According to r²SCAN, SrSc2 in I4/mmm has a maximum magnetic moment on an individual atom of 0.52 μ_B, a volume magnetization μ_0M of 0.00 T, a modulus of the electron spin polarization P(E_F) of 0.00 % and a ferromagnetic stabilization energy relative to the lowest competing magnetic order of -29 meV per magnetic atom.
At the r²SCAN level, Ce2Tc in I4/mmm shows a volume of 20.7 Å^3/atom.
According to r²SCAN, As10Se3 in R-3m has a width of the energy window where the principal components of Re ε differ in sign of 0.00 eV, a chroma of 2, a lightness L* of 80, a redness (a*) of -1, a b* value of -2 and a lowest plasma energy E_p over electric-field directions of 1.35 eV.
According to r²SCAN, scheelite-type DyVO4 has a bulk modulus of 162 GPa. Measurements on it find a bulk modulus of 153 GPa (powder, high-pressure XRD in boron nitride).
According to r²SCAN, Mn6Co6Ga3Ge in R3m has a magnetic moment per atom of 0.82 μ_B/atom.
At the r²SCAN level, K4RuO5 in C2 shows a formation energy of -1.48 eV atom⁻¹.
At the perturbation theory (r²SCAN) level, SrB2O4 in Pbcn shows an ε_∞ used in AMSET of 2.6.
At the r²SCAN+U level, Rb2NaVOF5 in I4mm shows a formation energy of -3.06 eV atom⁻¹.
According to r²SCAN with the gap of HSE06, with independent particles, Ag2MnGeTe4 in I-42m has a k_film(193 nm) of 1.94 and a n_film(193 nm) of 1.79.
According to linear response in r²SCAN, Er2NiS in R-3m (spin-orbit: if heavy) has an electron-phonon coupling constant λ of 0.83.
According to r²SCAN, Zn2Si2SbP3 in C2 has a lattice thermal conductivity along the a axis at room temperature from the Boltzmann transport equation with r2SCAN of 19.50 W/mK, a lattice contribution to the thermal conductivity along b at room temperature (Boltzmann transport, r2SCAN meta-GGA) of 16.58 W/mK, a lattice contribution to the c-axis thermal conductivity at room temperature from Boltzmann transport theory at the r2SCAN level of 19.88 W/mK, a Λ at κ_cum/κ_L = 0.5 (r2SCAN phonon BTE, 300 K) of 395.2 nm, an isotopically pure average lattice thermal conductivity at room temperature (r2SCAN, BTE) of 19.43 W/mK and a Γ_4ph/Γ_total of heat-carrying phonons at room temperature (r2SCAN, BTE) of 6.1 %.
At the r²SCAN level, Y4As3 in R-3m shows a Fermi velocity (RMS average) of 3.58 10⁵ m/s, a Drude plasma frequency for E ∥ a of 2.61 eV, a b-axis plasma frequency of 2.61 eV and an ω_p,c of 1.06 eV.